Calculated properties

Q: What does PBE give for the (10-10) surface of hexagonal Li3P in P63/mmc (3.6 Å film) (remark: doubtful: it includes the strain energy of another functional's geometry)?
A: The specific surface energy is 0.9 J m-2.

Q: What does MACE-MPA-0 (machine-learned potential) give for Ti<sub>2</sub>HfCN<sub>2</sub> in P-3m1?
A: The E<sub>f</sub> is -1.5 eV per atom.

Task: estimate the MS2 result for the (11-20) surface of Cd2SSe in P3m1 (6.3 Å film) (remark: doubtful: it includes the strain energy of another functional's geometry).
Answer: specific surface energy 0.4 J m-2

Task: estimate the PBE result for Ga<sub>3</sub>Al<sub>2</sub>PAs<sub>4</sub> in Cm.
Answer: density 4.274 g/cc, nearest-neighbor distance averaged over all atoms 2.445 Å, a-axis lattice constant 13.35 Å, unit cell dimension b 4.030 Å, c-axis lattice parameter 9.857 Å and angle β between the conventional lattice vectors a and c 119.5 degrees

Task: estimate the LDA result for P substituting for Si (site 1 of 7) in GeSi7 in Pm (1 in 28) (remark: doubtful: it includes the strain energy of another functional's geometry).
Answer: substitution energy E<sub>sub</sub> 0.2 eV

Q: What does r2SCAN give for Sc<sub>2</sub>O<sub>3</sub> in R-3c?
A: The atomic volume is 12 A^3/atom.
Experiment gives Sc2O3 (Ia-3) a volume of 11.96 Å³/atom (diffraction).

Q: What does PBEsol give for In<sub>3</sub>GaAlP<sub>5</sub>(010) in Imm2 (4.0 Å thick film)?
A: The ionization potential is 5.4 eV.

Task: estimate the PBEsol result for Sb<sub>4</sub>SnGe<sub>7</sub> in P2 (remark: doubtful: the cell and its end members may not have kept one structure).
Answer: enthalpy of mixing ΔH<sub>mix</sub> from the P2 end members SbSn<sub>2</sub> and SbGe<sub>2</sub> 3.593 meV/atom

Q: What does PET-OMat-S (machine-learned potential) give for RuIr<sub>2</sub>NiSi<sub>8</sub> in Cmmm?
A: The atomic volume is 15 A^3/atom.

Task: estimate the r2SCAN result for PbAs<sub>2</sub>O<sub>6</sub> in P-31m.
Answer: atomic volume 13 A^3/atom

Task: estimate the PBEsol result for AlBN<sub>2</sub>(11-20) in P3m1 (12.8 Å thick film).
Answer: nearest-neighbor distance averaged over all atoms 1.581 Å, slab thickness between the outermost nuclei 12.22 Å and minimum atomic pair distance r<sub>min</sub> 1.449 Å

Q: What does r2SCAN give for Ga<sub>3</sub>AlIn<sub>2</sub>N<sub>6</sub>(10-10) in P31m (9.9 Å thick film)?
A: The computed band gap is 1.6 eV.

Q: What does PBE give for substitutional magnesium in Ag (1 in every 27 substituted)?
A: The a-axis lattice constant is 4.150 Å, the ⟨d⟩ from the doped site to its 12 NNs is 2.925 Å and the volume change per atom is -0.009 %.

Q: What does PBE give for YAlO3 in R32 (remark: doubtful)?
A: The hole eff. mass (directional harmonic avg.) is 1.721 m₀.

Q: What does MACE-MPA-0 (machine-learned potential) give for GeSn<sub>2</sub>N<sub>4</sub>(010) in P2<sub>1</sub>/m (6.6 Å thick film)?
A: The specific surface energy is 1.3 J m-2.

Q: What does optB88-vdW give for the (0001) surface of LiAg2 in P-3m1 (6.9 Å film)?
A: The computed band gap is 0.0 eV.

Task: estimate the PBE result for the (100) surface of Mg5ZnO6 in C2/m (12.8 Å film).
Answer: specific surface energy 0.9 J m-2

Task: estimate the PBEsol result for B2 PdAl(110) in Pm-3m (12.9 Å thick film).
Answer: work function 4.8 eV

Q: What does MACE-MPA-0 (machine-learned potential) give for a neutral Te vacancy in SnTe2 in I41/amd (24-atom cell, Sn-rich)?
A: The E<sub>f</sub> is 0.0 eV.

Q: What does r2SCAN give for HfTiO<sub>4</sub>(001) in P2/c (5.1 Å thick film)?
A: The ionization potential is 6.3 eV.

Q: What does PBEsol give for Al<sub>3</sub>InO<sub>6</sub> in Pc?
A: The density is 5.263 g/cc, the nearest-neighbor distance averaged over all atoms is 1.903 Å, the a-axis lattice constant is 4.960 Å, the unit cell dimension b is 5.107 Å, the c-axis lattice parameter is 8.767 Å and the angle β between the conventional lattice vectors a and c is 124.0 degrees.

Task: estimate the PBE result for CrB-type SrSi(001) (12.2 Å thick film).
Answer: work function 2.9 eV

Q: What does PET-OMat-S (machine-learned potential) give for Na<sub>2</sub>MnTa<sub>3</sub>O<sub>8</sub> in R3m?
A: The B<sub>0</sub> is 114 GPa.

Task: estimate the r2SCAN+rVV10 result for a free-standing 2D crystal of AuI in P4<sub>2</sub>/ncm (1-layer).
Answer: computed E<sub>g</sub>^dir 2.303 eV

Q: What does revPBE+D3(BJ)+SOC give for a free-standing 2D crystal of Ga<sub>2</sub>SeS in R3m (N = 3 layers) (remark: doubtful)?
A: The ionization potential is 5.0 eV.

Task: estimate the PBE result for the (010) surface of Hf3WO8 in Cmmm (10.4 Å film).
Answer: work function 3.3 eV

Task: estimate the PBEsol result for rhombohedral Bi(10-11) (14.8 Å thick film).
Answer: nearest-neighbor distance averaged over all atoms 3.085 Å, slab thickness between the outermost nuclei 13.04 Å and minimum atomic pair distance r<sub>min</sub> 3.085 Å

Task: estimate the r2SCAN result for NaCdSb(010) in Pnma (11.8 Å thick film).
Answer: EA 3.5 eV

Q: What does MACE-MPA-0 (machine-learned potential) give for Li<sub>8</sub>Se<sub>3</sub>S in Pm-3m?
A: The B<sub>0</sub> is 34 GPa.

Task: estimate the PBEsol result for a neutral gallium antisite on the indium site (site 2 of 4) in a sheet of In<sub>4</sub>Ga<sub>2</sub>Se<sub>5</sub>S (36 atoms per supercell) (remark: doubtful).
Answer: EA 4.3 eV

Task: estimate the HSE06@PBE result for a sheet of Bi2SSe2 in R-3m (1 layer).
Answer: computed band gap 1.5 eV

Q: What does PET-OMAD-S (machine-learned potential) give for In<sub>2</sub>Al<sub>3</sub>P<sub>2</sub>As<sub>3</sub>(11-20) in R3m (6.1 Å thick film)?
A: The specific surface energy is 0.7 J m-2.